DFT results

[DFT (PBEsol)] MoGeSi (space group No. 26): volume per atom = 14.7 Å³/atom
[DFT (PBEsol)] ordered MgSn₀.₂₅Ge₀.₂₅Si₀.₅N₂ (space group No. 1), +2% uniaxial deformation along [001]: volume per atom = 11.8 Å³/atom
[MACE-MPA-0 (machine-learned potential)] L12 MnNi₃, (111) biaxial strain, ε = +0.5%: volume per atom = 11.5 Å³/atom; vs experimental value: unstrained MnNi3 (Pm-3m): volume 11.60 Å³/atom (diffraction)
[DFT-LDA] SrCaAsI (space group Pmm2): volume per atom = 41.2 Å³/atom
[MACE-MPA-0 (machine-learned potential)] LiHf₂ (space group No. 139) (remark: doubtful: it relaxed to a cell whose proportions differ from the given one's by over 8%): volume per atom = 21.9 Å³/atom
[DFT (PBE)] WCoP (space group No. 62), (001) biaxial strain, ε = +1.5%: volume per atom = 12.4 Å³/atom
[PET-OMat-S (machine-learned potential)] ordered W₀.₅Mo₀.₅As₀.₅P₀.₅ (space group No. 25): volume per atom = 15.4 Å³/atom
[rigid-ion Morse (force field)] ordered Mg₀.₅Zn₀.₅O (space group No. 166), -2% uniaxial deformation along [0001]: volume per atom = 9.2 Å³/atom
[MACE-MPA-0 (machine-learned potential)] BPO₄ (space group No. 5): volume per atom = 11.5 Å³/atom; vs experimental value: BPO4 (P3121): volume 9.48 Å³/atom (diffraction)
[GFN1-xTB (tight binding)] face-centered cubic Cu: volume per atom = 14.0 Å³/atom; vs experimental value: volume 11.60 Å³/atom (diffraction)
[rev-vdW-DF2] brucite-type H₂CoO₂, (0001) biaxial strain, ε = -1.5%: volume per atom = 7.6 Å³/atom
[PET-OMat-S (machine-learned potential)] AlV (space group No. 187), (0001) biaxial strain, ε = +1.5%: volume per atom = 14.9 Å³/atom
[PET-OMAD-S (machine-learned potential)] ordered Ge₁.₅Si₁.₅N₄ (space group No. 146), (0001) biaxial strain, ε = -3.6%: volume per atom = 9.9 Å³/atom
[PBE+D3(BJ)] wurtzite MgSe (space group No. 186): volume per atom = 26.4 Å³/atom
[DFT-LDA] Sn₂CuAu (space group No. 148): volume per atom = 19.9 Å³/atom
[DFT (PBEsol)] WNb₃HfC₅ (space group No. 160), (0001) biaxial strain, ε = +1%: volume per atom = 11.2 Å³/atom
[DFT (r2SCAN)] MoTa₅C₆ (space group No. 12): volume per atom = 11.0 Å³/atom
[DFT (PBE)] Ga5PAs4 (space group R3m), -1% biaxial strain in the (0001) plane: volume per atom = 22.8 Å³/atom
[SevenNet-l3i5 (machine-learned potential)] GaAgOS (space group No. 156): volume per atom = 16.8 Å³/atom
[PBE+D3(BJ)] AlB₇N₆Sb₂ (space group No. 6): volume per atom = 13.1 Å³/atom
[CHGNet 0.3.0 (machine-learned potential)] Ge-III (remark: doubtful: it relaxed to a cell whose proportions differ from the given one's by over 8%): volume per atom = 20.9 Å³/atom; vs experimental value: volume 20.45 Å³/atom (diffraction)
[DFT (PBEsol)] Y2Mn2O7 (space group Fd-3m), -0.75% biaxial strain in the (001) plane: volume per atom = 10.8 Å³/atom; vs experimental value: unstrained Y2Mn2O7 (Fd-3m): volume 11.03 Å³/atom (diffraction)
[DFT (PBEsol)] WSnO₅ (space group No. 25): volume per atom = 14.0 Å³/atom
[DFT (PBE)] TiSi₃Ge₄ (space group No. 215): volume per atom = 23.2 Å³/atom
[DFT (PBE)] BiPTa2O4S4 (space group Cm): volume per atom = 21.4 Å³/atom
[CHGNet 0.3.0+D3(BJ) (machine-learned potential)] ZrMoO5 (space group Pm), +0.5% biaxial strain in the (010) plane: volume per atom = 14.0 Å³/atom
[DFT (r2SCAN)] Ca₃SiSe (space group No. 74), (001) biaxial strain, ε = -2%: volume per atom = 30.2 Å³/atom
[vdW-DF-cx] HfV₂CN₂ (space group No. 156): volume per atom = 9.8 Å³/atom
[PET-MAD-S 1.6 (machine-learned potential)] PdPtTe₄ (space group No. 10), (001) biaxial strain, ε = +2%: volume per atom = 26.5 Å³/atom
[PBE+D3(BJ)] CdHfBr6 (space group R3): volume per atom = 31.1 Å³/atom
[PET-OMAD-S (machine-learned potential)] In2AlGaAs4 (space group P3m1): volume per atom = 25.5 Å³/atom
[MACE-MPA-0 (machine-learned potential)] ordered Mg₀.₄Zn₀.₆O (space group No. 44), (001) biaxial strain, ε = +0.5%: volume per atom = 12.4 Å³/atom